| Formula | Symmetry | Case | Functional | Remark | Result | experiment |
|---|---|---|---|---|---|---|
| Li3TmCuO4 | P-1, #2 | - | PBEsol | 4f levels left out | theoretical E_g^dir 0.87 eV | - |
| BaHg2O2 | C2/m, #12 | - | r2SCAN | - | density ρ 7.86 g/cm^3; E_hull (compound itself excluded from the hull) 42 meV per atom; cohesive energy 3.11 eV atom⁻¹ | - |
| TlAgO2 | R-3m | - | r2SCAN+rVV10 | - | formation energy per atom -0.6 eV atom⁻¹ | - |
| 1T-titanium(IV) telluride | P-3m1, #164 | - | r2SCAN+D3 | - | volume 27 Å³ per atom | volume = 26.76 Å³/atom (diffraction) |
| Cs2AgRhCl6 | Fm-3m, #225 | - | r2SCAN+rVV10, averaged at 300 K | - | average hole effective mass 4.92 m_0 | - |
| LiTiPt2 | I4/mmm, #139 | - | r2SCAN, for the best-conducting or the mean polarisation | above a zero of ε1 at 1.82 eV that is too damped to count | lowest plasmon energy (best-conducting or mean polarization) 10.44 eV | - |
| LiAuGe | F-43m, #216 | - | r2SCAN | - | volume 18 Å³ per atom | - |
| β-SrCN2 | R-3m | - | HSE06 | - | theoretical E_g^dir 5.33 eV; density ρ 3.07 g/cm^3; E_hull (compound itself excluded from the hull) -407 meV per atom | - |
| WSeBr4 | I4, #79 | - | r2SCAN+D4 with independent particles and r2SCAN+D4's gap, where absorption reaches 1 per μm | by direct transitions alone, 0.08 eV above the indirect gap | photon energy at α = 1 × 10⁴ cm⁻¹ 1.55 eV | - |
| PtBeSi | C222_1, #20 | - | r2SCAN | - | density ρ 9.60 g/cm^3; E_hull (compound itself excluded from the hull) 15 meV per atom; N(E_F) 0.36 per eV per atom | - |
| KHgSnF6 | P-1 | - | r2SCAN | - | density ρ 5.23 g/cm^3; E_hull (compound itself excluded from the hull) 19 meV per atom; cohesive energy 3.63 eV atom⁻¹ | - |
| lithium cesium tungstate | P2_13, #198 | NSP calculation | r2SCAN | - | formation energy per atom -2.4 eV atom⁻¹ | - |